At the r²SCAN level, monoclinic Al₃Sc₂Ge₂ (space group C2/m, monoclinic) shows a volume of 18 Å³ per atom.
At the r²SCAN level, monoclinic Pt₃PdBa₉ (space group P2₁/m, monoclinic) shows a volume of 45 Å³ per atom.
At the r²SCAN level, tetragonal CuRuNi₂ (space group P4/mmm, tetragonal) shows a volume of 12 Å³ per atom.
At the r2SCAN+U+rVV10 level, trigonal ordered Cs₁.₅K₀.₅CoCl₄ (space group P3̄m1, trigonal) shows a volume of 33 Å³ per atom.
At the r²SCAN level, triclinic RaS₂O₇ (space group P1̄, triclinic) shows a volume of 16 Å³ per atom.
At the r2SCAN+rVV10 level, tetragonal InSr₂O₃Br (space group P4/nmm, tetragonal) shows a volume of 18 Å³ per atom.
At the r²SCAN level, tetragonal InPd₂Ce₂ (space group P4/mbm, tetragonal) shows a volume of 24 Å³ per atom.
At the r²SCAN level, CsSi3O6(OH) (space group P212121) shows a volume of 15 Å³ per atom. In experiments on it, the volume is 14.89 Å³/atom (diffraction).
At the r2SCAN+rVV10 level, orthorhombic YbCeSe₃ (space group Cmcm, orthorhombic) shows a volume of 26 Å³ per atom. Experiment gives it a volume of 25.98 Å³/atom (diffraction).
According to r²SCAN, monoclinic VNd₃O₄Se₃ (space group Pm, monoclinic) has a volume of 19 Å³ per atom.
At the r²SCAN level, orthorhombic CuCoMg₄La₂ (space group Amm2, orthorhombic) shows a volume of 23 Å³ per atom.
According to r²SCAN, monoclinic NpBa₂Rb₃O₆ (space group C2/m, monoclinic) has a volume of 20 Å³ per atom.
At the r2SCAN+U level, PmMo3(BO3)4 (space group R32) shows a volume of 11 Å³ per atom.
At the r²SCAN level, La2Pt4Ga3Ge (space group P-4m2) shows a volume of 20 Å³ per atom.
At the r2SCAN+U level, tetragonal RuMnSr₄O₈ (space group P4/mmm, tetragonal) shows a volume of 13 Å³ per atom.
At the r²SCAN level, hexagonal Sn₆Nb₆Ca (space group P6/mmm, hexagonal) shows a volume of 22 Å³ per atom.